First-principles data

LiScO2 (R-3m) by r2SCAN+D3(BJ) -> theoretical band-gap energy 4.40 eV
Os4Si3Ge3 (C222) by HSE06 -> theoretical band-gap energy 1.38 eV
HfSi5N8 (I-4) by GW (G0W0@r2SCAN) -> theoretical band-gap energy 4.82 eV
VCd3 (Pm-3m), uniaxial [110] strain of -1.5% by LDA (remark: not the ground state) -> theoretical band-gap energy 0.00 eV
V2Ir3Zn (P4/mmm), at 1.5 GPa by r2SCAN -> theoretical band-gap energy 0.00 eV
Cs4RbKSb2 (P-6m2) by SCAN0 -> theoretical band-gap energy 1.31 eV
Zr3Rh2Ga4 (P-6), at p = 4 GPa by rVV10 -> theoretical band-gap energy 0.00 eV
InGaB2N4 (P3m1) by GW (G0W0@r2SCAN) -> theoretical band-gap energy 1.91 eV
Ca2N2S (C2/c), at 8 GPa by SCAN -> theoretical band-gap energy 0.00 eV
Ta6Te3S (Amm2), at p = 2 GPa by vdW-DF -> theoretical band-gap energy 0.00 eV
TiRuAl2 (F-43m), +1.5% (111) biaxial strain by ωB97X -> theoretical band-gap energy 4.38 eV
CrRu5Si4 (P4/mmm) by PBEsol+DMFT (remark: not the ground state) -> theoretical band-gap energy 0.00 eV
CsKSnF6 (P312), same cell size and shape as CsTlSnF6 by TASK -> theoretical band-gap energy 8.25 eV
α-Si3N4 by HSE06 -> theoretical band-gap energy 6.17 eV; vs experiment: optical gap = 5.6 eV (powder, diffuse reflectance edge)
TaNbN2 (Pc) by r2SCANh -> theoretical band-gap energy 1.04 eV
InGaAl2N3P (Cm) by PBEsol (remark: doubtful: the gap is so narrow that the bands may be crossed or inverted) -> theoretical band-gap energy 0.03 eV
Pb5Ge3O8 (I4mm) by HSE06 -> theoretical band-gap energy 1.64 eV
Mg3Zn3S4Se2 (P3m1), uniaxial [1-100] strain of +2% by r2SCAN50 -> theoretical band-gap energy 5.62 eV
BaFeSeO6 (C2), 90° magnetic spiral by HSE06 -> theoretical band-gap energy 3.37 eV
HfZrSn2S8 (P2/m), [100], [010] shear strain component = +2.25% by PBEsol0 -> theoretical band-gap energy 1.64 eV
SrPdCuGe2 (I-4m2) by OFR2 -> theoretical band-gap energy 0.00 eV
Sc4Pd2AgIn (R-3m), +1% (11-20) biaxial strain by rMS-RPBEl -> theoretical band-gap energy 0.00 eV
SnSTe (P21/m) by rVV10 -> theoretical band-gap energy 0.00 eV
C10H2I2O2S2 (P21/c), at 4.5 GPa by MS-PBEl -> theoretical band-gap energy 0.56 eV
Tl4CdHgTe4 (P2/m) by r2SCAN (remark: doubtful: it relaxed to a cell whose proportions differ from the given one's by over 8%) -> theoretical band-gap energy 0.26 eV
Ru7Ga3 (C2/m) by HSE06 -> theoretical band-gap energy 0.00 eV
H8NC3Cl (P21/c), uniaxial [010] strain of -1.2% by DD-RSH-CAM -> theoretical band-gap energy 9.35 eV
CoNiS3 (R-3) by r2SCAN -> theoretical band-gap energy 0.00 eV
rutile MgF2 by GW (G0W0@PBE) -> theoretical band-gap energy 11.50 eV; vs experiment: band gap = 12.4 eV (reflectance)
InAl3S4 (P63mc), +3% (0001) biaxial strain by N12-SX -> theoretical band-gap energy 2.12 eV
Ir2Co3PtAl2 (Pmmm), +0.5% (001) biaxial strain by HISS -> theoretical band-gap energy 0.00 eV
IrSnTe (P21/c) by sX-LDA -> theoretical band-gap energy 0.44 eV